{"compound": "AlBN2", "space_group": "P3m1", "system": "+6.75% shear strain between [11-20] and [1-100]", "method": "CHGNet 0.3.0 (machine-learned potential)", "E(ε) − E(0) [meV atom⁻¹]": -22.28, "shear stress σ_s [GPa]": -7.410}
{"compound": "tetragonal Cu2InGaS4", "space_group": "I-4, no. 82", "system": "ε_[110] = +0.75%, uniaxial", "method": "r2SCAN meta-GGA", "computed energy band gap [eV]": 0.78}
{"compound": "hexagonal Sr3BAsO3", "space_group": "P63/mmc, no. 194", "system": "in the Ca3BAsO3 lattice", "method": "TPSS", "computed minimum vertical band gap [eV]": 2.237}
{"compound": "Cd3ZnSe3Te", "space_group": "Cm", "method": "r2SCAN meta-GGA", "remark": "without LO-TO splitting", "ω_max(Γ) [cm^-1]": 194}
{"compound": "triclinic Cu4Zn2Si2Se5S3", "space_group": "P1, no. 1", "method": "GW (G0W0 from HSE06)", "computed energy band gap [eV]": 2.18}
{"compound": "tetragonal YCu4Al2", "space_group": "I4/mmm, no. 139", "method": "DFT-LDA", "remark": "doubtful: it includes the strain energy of another functional's geometry", "formation energy from the elements [eV atom⁻¹]": -0.36}
{"compound": "hexagonal AuSn", "space_group": "P6/mmm, no. 191", "method": "r²SCAN+SOC", "average volume per atom [Å^3/atom]": 24.1, "expt.": "AuSn (P63/mmc): volume 22.35 Å³/atom (diffraction)"}
{"compound": "orthorhombic Zn3SeTe2", "space_group": "Imm2, no. 44", "method": "PET-OMAD-S+D3(BJ) (machine-learned potential)", "average volume per atom [Å^3/atom]": 25.1}
{"compound": "tetragonal Zn2SnS4", "space_group": "I-4, no. 82", "system": "in the Zn2SnSe4 lattice", "method": "DFT (PBEsol)", "computed energy band gap [eV]": 1.18}
{"compound": "trigonal NiCu3Ag2", "space_group": "P-3m1, no. 164", "method": "OFR2", "average volume per atom [Å^3/atom]": 13.1}
{"compound": "delta-WN", "space_group": "P-6m2, no. 187", "system": "-1% equibiaxial strain in (10-10)", "method": "SevenNet-0 (machine-learned potential)", "lowest zone-center optical phonon frequency (negative if imaginary) [cm^-1]": 325.7}
{"compound": "orthorhombic NaHCl2", "space_group": "Pnnm, no. 58", "method": "DD-r²SCANH", "computed energy band gap [eV]": 9.19}
{"compound": "cubic Pt2Mg3In", "space_group": "Pn-3m, no. 224", "method": "PET-OMat-S (machine-learned potential)", "Voigt–Reuss–Hill shear modulus [GPa]": 19.01, "Young's modulus (Voigt–Reuss–Hill average) [GPa]": 52.62, "Γ-point frequency of the computational cell's topmost phonon branch [cm^-1]": 263.7, "ΔH_mix relative to PtIn2 (Fm-3m) and PtMg2 (Fm-3m) [meV atom⁻¹]": -23.06, "Poisson's ratio (Hill)": 0.384, "longitudinal wave velocity of the polycrystalline aggregate [km/s]": 3.663}
{"compound": "monoclinic As4Se3Te3", "space_group": "Cm, no. 8", "method": "PBEsol+D3(BJ)", "remark": "doubtful: it includes the strain energy of another functional's geometry", "formation energy from the elements [eV atom⁻¹]": -0.06}
{"compound": "cubic Li3VO4", "space_group": "P-43m, no. 215", "method": "vdW-DF", "average volume per atom [Å^3/atom]": 11.4, "expt.": "Li3VO4 (Pmn21): volume 10.65 Å³/atom (diffraction)"}
{"compound": "orthorhombic Ti2AuB2", "space_group": "Cmmm, no. 65", "method": "HSE06 hybrid DFT", "computed energy band gap [eV]": 0.00}